| compound | symmetry | case | experiment | theory | remark | calculated band gap E_g [eV] |
|---|---|---|---|---|---|---|
| Au2Hg6S3O | Pmm2 | - | - | DFT (LDA) | - | 0.0 |
| Ti₂NbAl₃ intermetallic | P-3m1 | (10-10) slab, 11.7 Å film | - | DFT-PBE | - | 0.0 |
| rhombohedral molybdenum disulfide | - | two-dimensional structure, 2 layers | - | LAK | - | 1.2 |
| β-tin nitride | P6₃/m | (0001) slab, 8.6 Å film | bulk Sn3N4 (γ, spinel, Fd-3m): band gap 1.55 eV | DFT-HSE06 | doubtful: the cell's symmetry or starting geometry may have kept it from a lower structure | 1.0 |
| cadmium cobalt fluoride CdCoF₄ | Cmmm | (010) slab, 13.9 Å film | - | RPBE | - | 0.2 |
| rock-salt zirconium nitride | Fm-3m | (001) slab, 6.8 Å film | bulk ZrN (NaCl type, Fm-3m): band gap 0 eV (a metal, no gap) | PW91 | - | 0.0 |
| Ruddlesden-Popper strontium orthotitanate | I4/mmm | (001) slab, 18.8 Å film | bulk Sr2TiO4 (I4/mmm): band gap 3.25 eV (powder, photoelectrochemical photocurrent spectrum) | WC | - | 1.9 |
| SnSiO₄ | Pc | (010) slab, 5.3 Å film | - | HSE06@PBE | - | 4.5 |